With HSEsol, we obtain for galena (PbS) a Debye temp. of 240 K. Experimentally, it has a Debye temperature of 225 K (cubic NaCl, calorimetric, three-dimensional Debye fit, 50 K to room temperature).
With HSEsol, we obtain for monoclinic InSb2S4Cl in C2/m a theoretical min. direct gap of 2.22 eV. As measured, InSb2S4Cl (C2/m) has a band gap of 1.8 eV (UV-vis diffuse reflectance).
Calculations on monoclinic H4B2O4 in P21/c with GGA-PBE (remark: it relaxed far from the starting structure) yield a ΔHf of -1.37 eV/atom. In experiments on H4B2O4 (phase not stated), the formation enthalpy is -1410 kJ/mol (single crystal, 298.15 K, solution reaction calorimetry).
Calculations on MnP-type PtGe in Pnma with LAK yield an a of 5.876 Å, a unit-cell edge length b of 3.743 Å and a c of 6.233 Å. In experiments on it, a = 5.719, b = 3.697, c = 6.084 Å (diffraction, on the paper's own axes).
With r2SCAN-L, we obtain for chalcopyrite CuAlSe2 a volume of 21.8 A^3/atom. In experiments on it, the volume is 21.54 Å³/atom (diffraction).
With HSE06+D3, we obtain for spinel ZnFe2O4 (remark: the highest polar mode's) a TO phonon frequency at Γ of 544 cm⁻¹.
With BLYP, we obtain for A15 V3Si a ΔHf of -0.31 eV/atom. In experiments on it, the formation enthalpy is -154.9 kJ/mol (cubic).
Calculations on rock-salt ZrN in Fm-3m with MS2 yield a volume of 12.0 A^3/atom. When ZrN (Fm-3m) is measured, the volume is 11.99 Å³/atom (diffraction).
Calculations on calcite-type NiCO3 with vdW-DF2 yield a site-resolved spin magnetic moment of Ni of 1.57 μB. Measurements on it find an ordered moment of 1.9 μB (for Ni, at 4.5 K, by neutron diffraction, on a powder).
Calculations on α-MoO3 with r2SCAN+rVV10 (remark: the highest polar mode's) yield a TO phonon frequency at Γ of 1049 cm⁻¹.
With DFT-LDA, we obtain for kagome Fe3Sn2 a volume of 14.8 A^3/atom.
With r2SCAN meta-GGA, we obtain for trirutile-type NiTa2O6 an a of 4.728 Å and a c of 9.085 Å. In experiments on it, a = 4.71, c = 9.12 Å (tetragonal, FeTa2O6 type).
Calculations on MgCu2-type ZrFe2 with vdW-DF2 yield an isotropic shear modulus of 52.9 GPa, a Young's modulus (isotropic average) of 140 GPa, an aggregate Poisson's ratio of 0.326, a c11 of 186 GPa, a c12 of 109 GPa and a c13 of 109 GPa. Measurements on it find a shear modulus of 75.6 GPa (longitudinal and transverse sound velocities), a Young's modulus of 186 GPa (polycrystal, sound velocities) and a Poisson's ratio of 0.26 (polycrystal, derived from the sound-velocity E and G of Okada et al.).
With optB86b-vdW, we obtain for jeppeite (K2Ti6O13) in C2/m an a of 15.592 Å, a unit-cell edge length b of 3.797 Å, a c of 9.146 Å and a lattice parameter β of 99.68 degrees.
Calculations on monoclinic LaVI5O16 in P21/c with LAK yield a theoretical energy gap of 1.92 eV.
Calculations on wurtzite AlN in P63mc with r2SCAN+rVV10 yield a ΔHf of -1.68 eV/atom. When AlN (P63mc) is measured, the formation enthalpy is -318 kJ/mol, or -1.65 eV/atom (298 K, Kubaschewski thermochemical tables).
With r2SCAN meta-GGA, we obtain for cubic Na in Im-3m an a of 4.217 Å. Measurements on it find a = 4.22 Å (bcc).
With r2SCAN+D3, we obtain for copper metaborate CuB2O4 an a of 11.459 Å and a c of 5.610 Å. Experiment gives it a = 11.506, c = 5.644 Å (diffraction).
With MS2, we obtain for sulvanite Cu3NbS4 in P-43m a volume of 20.4 A^3/atom. In the lab, it shows a volume of 20.80 Å³/atom (294 K, diffraction).
With HSE06 hybrid DFT, we obtain for zircon GdVO4 an isotropic shear modulus of 49.2 GPa, a Young's modulus (isotropic average) of 131 GPa, an aggregate Poisson's ratio of 0.332, a c11 of 231 GPa, a c12 of 42.3 GPa and a c13 of 84.7 GPa.
With PET-MAD (a learned potential that was trained on r2SCAN), at its own relaxed structure and not DFT's, we obtain for long-period superstructure ε-Cu3Sn a ΔHf of 0.03 eV/atom. As measured, Cu3Sn (phase not stated) has a formation enthalpy of -8 kcal/mol.
Calculations on chalcopyrite CuGaS2 in I-42d with r2SCANh yield a static relative permittivity of 8.9. As measured, CuGaS2 (I-42d) has a static permittivity of 8.5 (5 K, analysis of the exciton absorption edge).
Calculations on orthorhombic SiSe2 with revTPSS (remark: it relaxed far from the starting structure) yield a volume of 45.8 A^3/atom. As measured, it has a volume of 28.28 Å³/atom (diffraction).
With PET-OMat, Reuss's bound at 300 K, on a structure that the potential relaxed and DFT didn't, we obtain for antifluorite Be2B in Fm-3m an incompressibility of 133 GPa. Experiment gives it a bulk modulus of 152 GPa (ceramic, contains BeO and BeB2 impurities, some porosity).
With rev-vdW-DF2, we obtain for tetragonal BaMn2Sb2 in I4/mmm a longitudinal elastic wave velocity of 3.34 km/s, a speed of sound (shear) of 1.83 km/s and a Debye temp. of 203 K. Experimentally, BaMn2Sb2 (I4/mmm) has a Debye temperature of 207 K (tetragonal ThCr2Si2-type, calorimetric, PPMS calorimetry).
With MS2, we obtain for L21 Ni2HfGa a ΔHf of -0.54 eV/atom.
With CAM-B3LYP, we obtain for hexagonal Bi3(TeO6)(BO3) in P63 (r²SCAN-relaxed geometry) a theoretical min. direct gap of 7.02 eV.
Calculations on rocksalt CdO with MS2 (remark: without LO-TO splitting) yield a highest Γ-point phonon frequency of 262 cm⁻¹. In experiments on it, the highest zone-centre phonon is 262 cm⁻¹ (rocksalt, infrared measurements).
With GGA-PBEsol, we obtain for hexagonal PtPb in P63/mmc a ΔHf of -0.20 eV/atom. In the lab, it shows a formation enthalpy of -69 kJ/mol (give or take 0.034, by direct synthesis calorimetry).
With RPBE, we obtain for A15 Mo3Al in Pm-3n a volume of 15.5 A^3/atom.
With revPBE+D3, we obtain for chalcostibite CuSbS2 in Pnma an electronic contribution to the dielectric constant of 15.0.
With BEEF-vdW, we obtain for cooperite (PtS) a ΔHf of -0.41 eV/atom. In the lab, it shows a formation enthalpy of -81.6 kJ/mol, or -0.423 eV/atom (cooperite).